Simulation summary

Experiment gives HgS (P3221) a volume of 23.55 Å³/atom (diffraction). Calculations on cinnabar (mercury(II) sulfide) (space group P3₂21) with HSE06+D3 yield a volume of 23.0 A^3/atom.
With r2SCAN+rVV10, we obtain for HgY₃Te₂ (space group Immm) a volume of 28.7 A^3/atom.